Simulation summary

| crystal | space group | method | average volume per atom [Å3/atom] | lab value |
|---|---|---|---|---|
| Ag1 Ga1 Nb2 S5 | Pmn21 | r²SCAN+rVV10 | 18.9 | - |
| pseudobrookite-type Ti3O5 | - | HSE06 | 11.5 | volume = 10.77 Å³/atom (diffraction) |
| Cu13 Ni2 S20 Ta4 W1 | P-42m | r²SCAN+rVV10 | 19.8 | - |
| Bi1 O6 Ti2 | P-31m | r²SCAN+rVV10 | 11.8 | - |
| Ga1 Ni1 Te2 | P3m1 | r²SCAN+rVV10 | 23.4 | - |
| Ca2 Co1 O4 | Fddd | PBE0 | 14.0 | - |
| CuAuGeSe3 | P-1 | r²SCAN+rVV10 | 23.9 | - |
| B8 Zr1 | R-3m | r2SCAN | 8.1 | - |
| LaGa3O6 | Pnma | r2SCAN | 12.6 | - |
| Mo1 Ni1 O3 | P21/m | r²SCAN+U | 11.2 | - |
| Al2 Ge4 Mn4 Sr1 | I4/mmm | r2SCAN | 18.0 | - |
| ZnMoO4 | I-4 | r2SCAN | 24.5 | ZnMoO4 (P-1): volume = 14.27 Å³/atom (diffraction) |
| Cu4 Mg1 Sc1 | F-43m | r2SCAN | 14.3 | - |
| Cr6 Hf1 Te1 | P4/mmm | r²SCAN+rVV10 | 15.4 | - |
| O7 Ti1 Y2 | P-1 | r²SCAN+rVV10 | 13.7 | - |
| Ca2 Rh1 Si1 | P-1 | r2SCAN | 23.4 | - |
| As4 Sc1 Sr3 Y1 | P21/m | r2SCAN | 29.0 | - |
| Mg1 Pd2 V4 | I4/mmm | r²SCAN+rVV10 | 14.3 | - |
| Mg2 O5 S1 | Pnma | r²SCAN+U+rVV10 | 11.1 | - |
| Ba2 O3 Sn1 | Pnma | r2SCAN | 21.1 | - |
| Fe3 Hf2 Li1 O12 V2 | R3 | r²SCAN+U | 10.8 | - |
| Bi1 Cr2 Sn1 | P-6m2 | r²SCAN+rVV10 | 21.9 | - |
| Ta3N4 | Pnma | r2SCAN | 10.3 | - |
| Co1 F7 Ni1 Sc1 | Pna21 | r²SCAN+U | 11.1 | - |